SevenNet-0 (machine-learned potential) predicts that ZnGeF₆ [P3̄1c] (remark: without LO-TO splitting) has a top optical phonon of 640 cm⁻¹.
PET-MAD-S 1.6 (machine-learned potential) gives ZrTi₃Bi₂P₂ [P3m1] (remark: without LO-TO splitting) a top optical phonon of 392 cm⁻¹.
PET-OMAD-S (machine-learned potential) gives Cu₅Zn₄Sn [P4/mmm] (remark: without LO-TO splitting) a top optical phonon of 199 cm⁻¹.
EAM (force field) gives FeNi₉Pd₂ [P4/mmm] (remark: without LO-TO splitting) a top optical phonon of 296 cm⁻¹.
hybrid DFT (HSE06) predicts that MnHfSb2 [P-3m1] (remark: without LO-TO splitting) has a top optical phonon of 184 cm⁻¹.
DFT (PBEsol) predicts that WPt4Ir3 [I4/mmm] (remark: without LO-TO splitting) has a top optical phonon of 188 cm⁻¹.
DFT (r2SCAN) gives Mn₂Fe₃Pt₂Pd [Pmm2] (remark: not the ground state; doubtful: it relaxed to a cell whose proportions differ from the given one's by over 8%; without LO-TO splitting) a top optical phonon of 278 cm⁻¹.
EAM (force field) gives CoNi₄Ag₃ [P4mm] (remark: without LO-TO splitting) a top optical phonon of 256 cm⁻¹.
DFT (PBEsol) gives RaSr₂Pb₆As₆ [P3̄1m] (remark: without LO-TO splitting) a top optical phonon of 151 cm⁻¹.
DFT (PBEsol) gives CaLaCo₄As₄ [P4/mmm] (remark: without LO-TO splitting) a top optical phonon of 286 cm⁻¹.
SevenNet-0 (machine-learned potential) gives La₄Ni₈AgHgSb₆ [I4̄2m] (remark: without LO-TO splitting) a top optical phonon of 228 cm⁻¹.
PET-MAD-S 1.6 (machine-learned potential) gives galena (PbS) (remark: without LO-TO splitting) a top optical phonon of 72 cm⁻¹. When it is measured, the highest zone-centre phonon is 65.04 cm⁻¹ (300 K, zone-centre TO phonon).